Crystal, Symmetry, System, experiment, Theory, Remark, Result
orthorhombic BN, "Fmm2, No. 42", [001]–[010] shear strain: +1.8%, "BN (hexagonal (h-BN), P63/mmc): smallest direct gap = 6.4 eV (film, 300 K, photocurrent spectroscopy)", HSE06, -, computed direct band gap 5.937 eV
orthorhombic CsLiCu2Br4, "I222, No. 23", +1% uniaxial strain parallel to [100], -, HSE06, -, computed direct band gap 4.285 eV
GaBAs2, R3m, -, -, M08-SO, -, computed direct band gap 3.264 eV
orthorhombic Al4NP3, "Amm2, No. 38", keeping the Ga4NP3 lattice, -, HSE12, -, computed direct band gap 0.741 eV
Na3TeF, Pm-3m, -, -, HSE06, -, computed direct band gap 3.488 eV
monoclinic Na2MgZrSe4, "P2/m, No. 10", +1% isotropic strain within the (010) plane, -, HSE06, -, computed direct band gap 1.456 eV
trigonal SnSi2Ge3, "P3m1, No. 156", -1.5% isotropic strain within the (0001) plane, -, HSE06, doubtful, computed direct band gap 0.380 eV
cubic SrCaSn, "F-43m, No. 216", -, -, PBEsol0, -, computed direct band gap 1.708 eV; isotropic shear modulus μ (Hill approximation) 20.20 GPa; Hill Young's modulus EH 49.93 GPa; elastic tensor component C11 66.25 GPa; elastic tensor component C12 14.14 GPa; elastic tensor component C44 17.02 GPa